First-principles data

GeSi3 in P2/m, +2.4% biaxial strain in the (001) plane, other dimensions held | GFN1-xTB (tight binding) | lowest optical phonon at the zone centre (negative if imaginary) 73.39 cm⁻¹
thallium aluminum selenide TlAlSe2 in I4/mcm, tetragonal, +2.25% biaxial strain in the (100) plane | DFT (PBEsol) | volume 26.0 Å³ per atom
lead chromium tungsten telluride Pb2CrWTe6, sheet | DFT (r2SCAN) | calculated band gap 0.00 eV
Pt2SSe3 in P1 | optB88-vdW (remark: doubtful: it relaxed to a cell whose proportions differ from the given one's by over 8%) | density of states within about 0.4 eV of the Fermi level 0.171 states/eV per atom | energy relative to the Pm order 0.395 meV/atom
Ru4GeSi3 in R3, on the lattice of Co4GeSi3 | DFT-LDA | mean distance to the nearest neighbour 2.286 Å | mean distance from the Ru site to its 13 nearest neighbours 2.520 Å
palladium | DFT-LDA (remark: doubtful) | density of states within about 0.4 eV of the Fermi level 1.697 states/eV per atom
TaSiC2 in P3m1, trigonal, P3m1 order with 25% unlike pairs | DFT (PBE) | volume 12.4 Å³ per atom
As2Sb2S3Te3 in Cm | PBE+D3(BJ) | volume 25.3 Å³ per atom
WRe3Se5Te3 in P3m1, trigonal | hybrid DFT (HSE06) | largest spin moment on one atom 0.889 μB
Mn-Co-Fe compound Mn2CoFe in P4/mmm, tetragonal | WC | calculated band gap 0.00 eV
lead zirconate titanate 50/50 in I4mm, tetragonal, +1.5% biaxial strain in the (001) plane | DFT (PBEsol) | strain normal to the (001) plane -1.705 %
copper dialuminide in P-3m1, trigonal | SevenNet-0 (machine-learned potential) | energy of formation -0.11 eV per atom [experiment: CuAl2 (θ, I4/mcm): formation enthalpy -40.2 kJ/mol, or -0.139 eV/atom]
Ag2TeO3 in Pma2 | revTPSS | mean electron mass 0.72 electron masses
tetragonal SrZrO3 in I4/mcm | LAK (remark: doubtful: it includes the strain energy of another functional's geometry) | energy of formation -3.64 eV per atom [experiment: SrZrO3 (Pnma): formation enthalpy -3.6634 eV/atom (298 K)]
Mg3CdGe4O8 in Pm, monoclinic | r²SCAN+rVV10 (remark: doubtful: it includes the strain energy of another functional's geometry) | energy of formation -1.73 eV per atom
K2PbGeO4 in C2, monoclinic | PBE0@PBE | calculated band gap 4.79 eV
In7AlN8 in Pm | PET-OMAD-S (machine-learned potential) (remark: without LO-TO splitting) | top optical phonon 661 cm⁻¹
dibismuth tritelluride in R-3m, rhombohedral | hybrid DFT (HSE06) | calculated band gap 0.57 eV [experiment: band gap 0.13 eV (tetradymite-type, 300 K)]
barium cadmium phosphide BaCd2P2 in P-3m1, trigonal | DFT (PBE) | shear modulus (Hill average) 32.12 GPa | Young's modulus (Hill average) 79.73 GPa | elastic constant C11 99.57 GPa | elastic constant C12 27.93 GPa | elastic constant C13 29.21 GPa
In4Al2P3Sb3 in Cm, monoclinic | PET-OMat-S (machine-learned potential) | bulk modulus 50 GPa
cubic double perovskite barium magnesium tungstate, -0.8% biaxial strain in the (001) plane | optB88-vdW | volume 13.5 Å³ per atom [experiment: unstrained Ba2MgWO6 (Fm-3m): volume 13.35 Å³/atom (diffraction)]
MnZnPBr in R3m | rev-vdW-DF2 (remark: doubtful) | density of states within about 0.2 eV of the Fermi level 0.185 states/eV per atom | spin polarisation near the Fermi level -26.46 %
trigonal tellurium, -1.6% biaxial strain in the (0001) plane | r²SCAN+D3(BJ) | energy relative to the unstrained cell 1.575 meV/atom | mean in-plane stress, positive in tension -0.462 GPa
Sc5SbSe4Te5 in Cm, monoclinic | revPBE (remark: doubtful) | mean electron mass 0.59 electron masses